Simulation summary

## Na<sub>2</sub>HfWO<sub>6</sub> in R-3
HSE06 results
density: 6.982 g/cm³
mean distance to the nearest neighbour: 2.024 Å
lattice constant a: 5.517 Å
lattice constant c: 13.65 Å
mean distance from the W site to its 6 nearest neighbours: 1.908 Å

## Ga4Sb3P in P-43m
PBEsol results
volume: 26.2 Å³/atom

## Cs<sub>2</sub>MgCdAsP in I2<sub>1</sub>2<sub>1</sub>2<sub>1</sub>
PBEsol+D3 results
remark: doubtful: it includes the strain energy of another functional's geometry
energy of formation: -0.56 eV/atom

## BeCu<sub>2</sub>SiS<sub>4</sub> in I-42m, biaxially strained by +3% in the (100) plane, cell otherwise fixed
HSE03 results
theoretical band gap: 2.39 eV

## D019 MoCo<sub>3</sub>
PBEsol results
lowest optical phonon at the zone centre (negative if imaginary): 139.1 cm⁻¹

## Ca<sub>2</sub>SrCl<sub>6</sub> in P-62m
r²SCAN results
remark: without LO-TO splitting
top optical phonon: 249 cm-1

## In<sub>2</sub>Al<sub>2</sub>N<sub>3</sub>As in Cmm2, P = 1.5 GPa
PET-OMat-S (machine-learned potential) results
volume: 15.6 Å³/atom

## hexagonal perovskite barium nickel trioxide, uniaxial [0001] strain of -1%
r²SCAN results
remark: without LO-TO splitting
top optical phonon: 658 cm-1

## WV<sub>2</sub>Cr in P4mm
r²SCAN results
density of states within about 0.4 eV of the Fermi level: 0.929 states/eV per atom
highest zone-centre vibration of the computed cell: 332.6 cm⁻¹

## Mg2Hg3STe4 in R3m
PET-OMat-S (machine-learned potential) results
remark: without LO-TO splitting
top optical phonon: 260 cm-1

## Li2CrOF5 in Cm
PBEsol results
shear modulus (Hill average): 16.50 GPa
Young's modulus (Hill average): 43.59 GPa
largest spin moment on one atom: 0.845 μB
Poisson's ratio (Hill average): 0.321
longitudinal speed of sound in a polycrystal: 4.660 km/s
transverse speed of sound in a polycrystal: 2.393 km/s

## Rb3AgTe in P63/m
HSE06 results
remark: without LO-TO splitting
top optical phonon: 182 cm-1

## NaLu<sub>2</sub>NbO<sub>6</sub> in R3
SOGGA results
remark: doubtful
mean electron mass: 2.80 m_e

## SrBa<sub>2</sub>PbTeSe<sub>3</sub> in Pm
r²SCAN results
energy of formation: -1.86 eV/atom

## InGa2Al2P5 in I-4m2, on the lattice of InGa2Al2As5
PET-MAD-S 1.6 (machine-learned potential) results
lowest optical phonon at the zone centre (negative if imaginary): 69.69 cm⁻¹

## Zn<sub>5</sub>S<sub>3</sub>TeSe in P1
PBEsol+D3(BJ) results
remark: doubtful: it includes the strain energy of another functional's geometry
energy of formation: -0.68 eV/atom

## Sc3InN4 in P4/mmm, +0.5% uniaxial strain along [001]
PBEsol on HSE06 bands with spin–orbit coupling results
remark: doubtful
electron mobility at 300 K (along the stress): 0.120 cm²/(V s)
hole mobility at 300 K (mean over directions): 175.9 cm²/(V s)
hole mobility at 300 K (along the stress): 26.42 cm²/(V s)
hole mobility at 300 K (across the stress, on average): 250.6 cm²/(V s)

## Ga<sub>4</sub>PBiSb<sub>2</sub> in Pmm2
HSE06 results
bulk modulus: 56 GPa

## Cu<sub>3</sub>YAl<sub>2</sub>O<sub>6</sub> in C2/m
PBEsol results
energy of formation: -2.18 eV/atom

## Ca6ZrSe8 in Fm-3m, +2.4% biaxial strain in the (111) plane, other dimensions held
HSE06 results
theoretical smallest direct gap: 2.577 eV

## niobium hemicarbide in P-3m1
r²SCAN results
remark: without LO-TO splitting
top optical phonon: 614 cm-1

## HfPtPdCu in I-4m2, +1.6% biaxial strain in the (001) plane
PBEsol results
lowest optical phonon at the zone centre (negative if imaginary): 124.3 cm⁻¹

## Fe<sub>2</sub>InPb in Imm2
HSE06 results
density of states within about 0.4 eV of the Fermi level: 0.317 states/eV per atom
spin polarisation near the Fermi level: -1.33 %
largest spin moment on one atom: 3.015 μB
energy of mixing from FeIn and FePb in the P6/mmm structure: -23.89 meV/atom

## HgCdC<sub>4</sub>N<sub>4</sub>S<sub>4</sub> in I-4, uniaxial [100] strain of -3%
r²SCAN results
theoretical band gap: 2.88 eV
experiment: unstrained HgCdC4N4S4 (I-4): band gap = 3.27 eV